First-principles data

crystal  symmetry  system  functional  remark  result  expt.
CaF2-type nickel disilicide  -  (111)-oriented surface, 12.4 Å thick film  RPBE  -  work function 4.4 eV  NiSi2 (Fm-3m): work function = 5.03 eV
La10Sn6ICl  P-31m  -  GGA-PBEsol  -  computed band gap 0.0 eV  -
InAl₂GaO₆  R3  Ga_Al⁰ center (site 2 of 2), 40-atom supercell, elemental reference states  GGA-PBEsol  -  formation energy 2.9 eV  -
Al2NP  P3m1  (11-20) surface, 3.4 Å film  HSE  -  ionization energy 6.4 eV  -
SnPtS2Se2  P2/m  sheet, 3 layers  r2SCAN+D3(BJ)  -  electron affinity 4.8 eV  -
K₂BrI  P4/mmm  -  PET-OMAD-S+D3(BJ) (machine-learned potential)  -  formation energy -1.9 eV per atom  -
Pb₅S₃Se₂  C2/m  V_Se⁰ center, 30-atom supercell, elemental reference states  DFT-LDA  doubtful: it includes the strain energy of another functional's geometry  formation energy 2.6 eV  -
MoWS₃Se  Cm  two-dimensional structure, 2-layer slab  PBE+D3(BJ)  doubtful  electron affinity 3.7 eV  -
AgCuS  Cmcm  -  PET-OMAD-S+D3(BJ) (machine-learned potential)  doubtful: it relaxed to a cell whose proportions differ from the given one's by over 8%  volume 16 Å³ per atom  volume = 18.00 Å³/atom (diffraction)
hafnium orthosilicate  Cmmm  (010)-oriented surface, 9.8 Å thick film  HSE06@PBE  -  computed smallest direct gap 2.990 eV  -
Ag₂NaLiO₂  C2/c  -  MACE-MPA-0 (machine-learned potential)  -  volume 15 Å³ per atom  -
chromium disilicide  P6₄22  Si_Cr⁰ center, 27 atoms/cell  GGA-PBE  -  mean outward shift of the defect site's first shell of neighbours 0.027 Å; largest shift of a host atom 0.213 Å  -